DFT results

crystal; space group; case; experiment; method; remark; result
GeO6SnTi; P312, no. 149; -; -; DFT-PBEsol; -; "directional harmonic mean hole mass ⟨1/mh*⟩⁻¹ 1.662 m_0; GH 104.9 GPa; modulus of elasticity (Hill average) 269.5 GPa; elastic stiffness c11 369.6 GPa; elastic stiffness c12 153.1 GPa"
AuPd; Pmmn, no. 59; -; -; vdW-DF3-opt1; doubtful; average vF 3.221 10⁵ m/s
AsCd2Ge2P3; C2, no. 5; -; -; PET-OMat-S (machine-learned potential); -; lowest optical phonon frequency at Γ (imaginary shown as negative) 55.61 cm^-1
InSb; P42/mnm, no. 136; -; InSb (F-43m): band gap 0.16 eV; DFT-HSE06; -; computed Eg (direct) 0.416 eV
Ir; -; ε_[110] = +1.6%, uniaxial; unstrained Ir (fcc, Fm-3m): density 22.5 g/cm³ (293 K); DFT-r2SCAN; -; "density 22.28 g/cm3; mean NN distance 2.715 angstrom; shortest bond length from Ir to its first coordination sphere 2.715 angstrom; first-shell Ir bond distance (max.) 2.762 angstrom; average transverse strain -0.365 %"
Al3AsP2; I-4m2, no. 119; biaxial ε∥ = +1%, (001) plane; -; PET-OMat-S (machine-learned potential); -; "energy relative to the unstrained structure 1.595 meV per atom; mean in-plane normal stress in the tension-positive convention 1.160 GPa"
Br6Ga2Pb; R3, no. 146; -; -; PET-OMat-S+D3(BJ) (machine-learned potential); -; lowest optical phonon frequency at Γ (imaginary shown as negative) 28.07 cm^-1
VCr2; Fd-3m; -; -; DFT-r2SCAN; -; lowest optical phonon frequency at Γ (imaginary shown as negative) 214.8 cm^-1
AgPdY2; P4/mmm, no. 123; biaxial ε∥ = -2%, (110) plane; -; PBEsol+DMFT; -; "largest paramagnetic-state d-shell local moment at long times 0.011 μB; maximum instantaneous local moment of a d shell 0.751 μB; m*/m_band 1.004"
AgCu; Pmmn, no. 59; -; -; AM05; -; formation energy from the elements 0.1 eV atom⁻¹
H6KLuRu; F-43m, no. 216; -; -; HSEsol+SOC; -; computed energy band gap 3.6 eV
InO6Sc3; P-3m1, no. 164; -; -; DFT (LDA); doubtful: it includes the strain energy of another functional's geometry; formation energy from the elements -3.3 eV atom⁻¹
Cl4Cs2O2Ru; I4/mmm, no. 139; -; -; DFT-r2SCAN; -; "mean clamped-ion dielectric constant 2.788; directionally averaged long-wavelength refractive index 1.670"
LaSbO4; I41/a; -; -; SevenNet-l3i5 (machine-learned potential); -; lowest optical phonon frequency at Γ (imaginary shown as negative) 77.86 cm^-1
Cs2I2ORb2; I4/mmm, no. 139; -; -; r2SCAN+D3(BJ)-ATM; -; Γ-point frequency of the computational cell's topmost phonon branch 242.5 cm^-1
Cs4Cd2SnSi; Amm2; -; -; DFT (LDA); doubtful: the gap is so narrow that the bands may be inverted; directional harmonic mean hole mass ⟨1/mh*⟩⁻¹ 0.457 m_0